r2SCAN gives B₄MoRuTi₄ (P4/m, #83) a volume of 11.2 Å³/atom.

In the lab, BiClO2Pb (Cmcm) shows an optical gap of 2.45 eV (at an unstated temperature, by diffuse reflectance, on a powder). HSE06 predicts that perite (BiClO₂Pb) has a theoretical least direct gap of 3.09 eV.